First-principles data

## cubic S$_4$TaTl$_3$ (space group I-43m, no. 217), geometry from r2SCAN plus rVV10 nonlocal correlation
G₀W₀@r2SCAN results
calculated band-gap energy: 3.68 eV
observed: band gap = 2.7 eV (optical absorption edge)

## CuInTe2 (space group I-42d)
optB88-vdW results
calculated band-gap energy: 0.00 eV
observed: band gap = 0.96 eV (chalcopyrite, 300 K)

## CdSb-type AsZn
r2SCANh results
calculated band-gap energy: 1.05 eV
observed: band gap = 0.9 eV (diffuse reflectance)

## ErVO4 (space group I41/amd)
HSEsol results
remark: 4f levels left out
calculated band-gap energy: 4.57 eV

## tetragonal Br$_5$CsPb$_2$
r2SCAN0 results
calculated band-gap energy: 4.86 eV
observed: optical gap = 3.26 eV (tetragonal, powder, UV-visible absorption spectroscopy)

## Pb7Bi4Se13 (space group C2/m)
HSE06, corrected for spin-orbit coupling results
calculated band-gap energy: 0.42 eV
observed: band gap = 0.29 eV (monoclinic)

## Cs2In2(Te4O10)(TeO3)2 (space group P-1)
HSE06, corrected for spin-orbit coupling results
calculated band-gap energy: 4.41 eV

## orthorhombic GdMnO$_3$ (space group Pnma, no. 62)
r2SCAN+D4 results
calculated band-gap energy: 0.12 eV
observed: optical gap = 1.2 eV (roughly, taken as an indirect gap, at an unstated temperature, from a Tauc plot of absorption, on a sol-gel sample)

## Bi2CdS4 (space group C2/m), on the r2SCAN+rVV10 structure
PBEsol-1/2 results
calculated band-gap energy: 2.45 eV

## InO$_4$V-III
MS2 results
calculated band-gap energy: 3.36 eV

## rock-salt SnTe (space group Fm-3m, no. 225), at the r2SCAN geometry
G₀W₀@r2SCAN results
calculated band-gap energy: 0.28 eV
observed: band gap = 0.3 eV (NaCl type)

## monoclinic Cl$_7$Nb$_3$Se$_5$ (space group P2$_1$/m, no. 11), geometry from r2SCAN plus rVV10 nonlocal correlation
G₀W₀@r2SCAN, plus r2SCAN's shift by spin-orbit coupling results
calculated band-gap energy: 2.24 eV
observed: band gap = 1.49 eV (monoclinic, 300 K)

## monoclinic In$_2$Na$_2$S$_6$Si (space group Cc, no. 9), at the r2SCAN geometry
DD-RSH-CAM with spin-orbit coupling results
calculated band-gap energy: 4.45 eV
observed: band gap = 3.27 eV (monoclinic)

## CdTe
vdW-DF-cx results
calculated band-gap energy: 0.63 eV
observed: band gap = 1.5 eV (zinc blende)

## monoclinic Cl$_2$NbS$_2$ (space group C2/m, no. 12), geometry from r2SCAN plus rVV10 nonlocal correlation
G₀W₀@r2SCAN results
calculated band-gap energy: 2.83 eV
observed: band gap = 1.89 eV (single crystal, 298 K, indirect, optical absorption)

## cubic CsPbCl3 (space group Pm-3m), on the r2SCAN+rVV10 structure
PBE0 results
calculated band-gap energy: 3.29 eV

## rhombohedral In$_2$S$_5$Zn$_2$ (space group R3m, no. 160)
B3LYP results
calculated band-gap energy: 0.72 eV
observed: band gap = 2.7 eV (IIIa, 300 K, direct, E perpendicular to c, absorption)

## wurtzite-stannite CdCu$_2$S$_4$Si
r2SCAN0 results
calculated band-gap energy: 3.33 eV
observed: band gap = 2.45 eV (orthorhombic)

## rhombohedral BiI$_3$, geometry from r2SCAN plus rVV10 nonlocal correlation
QSGW results
calculated band-gap energy: 3.90 eV
observed: band gap = 1.69 eV (optical absorption)

## corundum-type O$_3$Rh$_2$, at the r2SCAN geometry
HISS results
calculated band-gap energy: 3.73 eV
observed: band gap = 1.4 eV (I)

## hexagonal CuGeLa$_3$Se$_7$ (space group P6$_3$, no. 173), geometry from r2SCAN plus rVV10 nonlocal correlation
HISS results
calculated band-gap energy: 2.49 eV
observed: band gap = 2.0 eV (hexagonal, approximate value)

## rhombohedral H$_3$InO$_3$ (space group R-3, no. 148), at the r2SCAN geometry
HSE06 results
calculated band-gap energy: 4.63 eV
observed: H3InO3 (Im-3): band gap = 5.17 eV

## chalcopyrite AgGaS2 (space group I-42d)
B3LYP results
calculated band-gap energy: 2.33 eV
observed: band gap = 2.55 eV (chalcopyrite)

## hexagonal perovskite Ba$_5$Nb$_4$O$_{15}$, at the r2SCAN geometry
G₀W₀@r2SCAN, plus r2SCAN's shift by spin-orbit coupling results
calculated band-gap energy: 4.49 eV
observed: optical gap = 3.91 eV (at an unstated temperature, from the onset of diffuse reflectance, on a powder)

## LiH (space group Fm-3m), on the r2SCAN structure
LC-ωPBE results
calculated band-gap energy: 8.93 eV

## hexagonal ILiO$_3$ (space group P6$_3$, no. 173)
HSE06+D3 results
calculated band-gap energy: 5.10 eV
observed: band gap = 4.37 eV (298 K)

## orthorhombic Sb$_2$Se$_3$ (space group Pnma, no. 62)
RPBE results
remark: it relaxed far from the starting structure
calculated band-gap energy: 0.87 eV
observed: band gap = 1.2 eV (orthorhombic, 0 K, approximate)

## cubic BeTe (space group F-43m, no. 216)
HSE06 results
calculated band-gap energy: 2.65 eV
observed: band gap = 2.8 eV

## yellow-phase CsI$_3$Pb, geometry from r2SCAN plus rVV10 nonlocal correlation
r2SCAN+rVV10's gap plus its shift to 300 K, by PBEsol's harmonic phonons, and in part a learned potential's expansion of a structure that it relaxed and DFT didn't results
calculated band-gap energy: 2.49 eV

## fergusonite NbO$_4$Sm
LDA results
remark: 4f levels left out
calculated band-gap energy: 3.50 eV
observed: band gap = 4.95 eV (monoclinic fergusonite, powder, UV-vis diffuse reflectance)

## InP, geometry from r2SCAN plus rVV10 nonlocal correlation
G₀W₀@r2SCAN results
calculated band-gap energy: 1.50 eV
observed: band gap = 1.35 eV (cubic (-43m))

## hexagonal CaOSZn (space group P6$_3$mc, no. 186), at the r2SCAN geometry
QSGW with the vertex results
calculated band-gap energy: 4.83 eV
observed: band gap = 3.7 eV (hexagonal)